First-principles data

With r2SCAN, we obtain for HfTa4WN6 (P3) a net magnetic moment μ of 0.00 μ_B/atom.
With r2SCAN, we obtain for dimolybdenum phosphide (Mo2P) (P2_1/m) a net magnetic moment μ of 0.00 μ_B/atom.
Calculations on L21 Co2TaAl with r2SCAN yield a net magnetic moment μ of 0.50 μ_B/atom. Measurements on Co2TaAl (Fm-3m) find a saturation moment per atom of 0.375 μB.
With r2SCAN, we obtain for Pt2Nb3O7 (Pmma) a net magnetic moment μ of 0.00 μ_B/atom.